1. AgMoO2(PO4) (C2, No. 5): r2SCAN volume 14.9 Å³ per atom [experiment: AgMoO2(PO4) (P21/c): volume 12.73 Å³/atom (diffraction)]
2. VSb (Cmcm): r2SCAN+rVV10 volume 20.8 Å³ per atom
3. HgO (P63mc, No. 186): optB86b-vdW volume 17.6 Å³ per atom [experiment: HgO (Imm2): volume 16.13 Å³/atom (diffraction)]
4. Ti2BC (R-3m, No. 166): r2SCAN volume 10.7 Å³ per atom
5. KBO2 (R-3c): r2SCAN volume 14.2 Å³ per atom [experiment: volume 14.37 Å³/atom (diffraction)]
6. L12 TiPt3: r2SCAN volume 15.2 Å³ per atom [experiment: volume 14.80 Å³/atom (diffraction)]
7. Ba3SrIrPt3 (P63/mmc, No. 194): r2SCAN+rVV10 volume 29.1 Å³ per atom
8. Zr6FeAl2 (P-62m, No. 189): PBEsol volume 19.5 Å³ per atom [experiment: volume 20.29 Å³/atom (diffraction)]
9. TiPN3 (Cc): r2SCAN volume 13.1 Å³ per atom
10. Sr3Ca2SnS6 (P1): r2SCAN volume 25.8 Å³ per atom
11. AgAuO2 (P21/c, No. 14): HSE06 volume 14.8 Å³ per atom
12. NbSe2Br2 (C2/m, No. 12): HSE06+D3 volume 24.1 Å³ per atom [experiment: volume 25.58 Å³/atom (293 K, diffraction)]
13. BaPd2Al2 (I4/mmm, No. 139): r2SCAN volume 21.9 Å³ per atom
14. Ca2HgBr6 (P-31m): PBE volume 32.4 Å³ per atom
15. Rb2CdSiTe4 (C2, No. 5): r2SCAN+rVV10 volume 38.2 Å³ per atom
16. Y2Pt4CdIn (P4/mmm, No. 123): r2SCAN volume 19.2 Å³ per atom
17. CuC2N3 (Cmcm): r2SCAN+rVV10 volume 12.7 Å³ per atom
18. InNbO3 (R3m, No. 160): r2SCAN volume 13.7 Å³ per atom
19. CdI2-type Zn(OH)2: rev-vdW-DF2 volume 8.2 Å³ per atom [experiment: Zn(OH)2 (P212121): volume 10.72 Å³/atom (298 K, diffraction)]
20. K5Na5Tl2O8 (Pmc21, No. 26): r2SCAN volume 17.3 Å³ per atom
21. SrIn8 (I4/mmm, No. 139): r2SCAN volume 27.4 Å³ per atom
22. Hg3I (I4/mmm, No. 139): r2SCAN+rVV10 volume 30.7 Å³ per atom
23. RaPb2Cl6 (Immm, No. 71): r2SCAN+rVV10 volume 30.2 Å³ per atom
24. Zr6TcTe2 (P-62m, No. 189): r2SCAN volume 21.8 Å³ per atom
25. Li2VO2N (Cmc21, No. 36): r2SCAN+rVV10 volume 10.6 Å³ per atom
26. Sc2TlC (R3m, No. 160): PBEsol volume 18.1 Å³ per atom
27. Rb2LiRhH6 (P-3m1, No. 164): r2SCAN+rVV10 volume 14.6 Å³ per atom
28. Nb3N4 (P63/m, No. 176): r2SCAN volume 13.4 Å³ per atom
29. BaTaO2N (P4mm, No. 99): r2SCAN volume 14.3 Å³ per atom
30. ThIrSi (P-6m2, No. 187): r2SCAN volume 20.9 Å³ per atom
31. ScHf3Sn2B4 (P3m1, No. 156): r2SCAN volume 14.7 Å³ per atom
32. Na2Hg3PbBi4 (P4/mmm, No. 123): PBEsol volume 27.6 Å³ per atom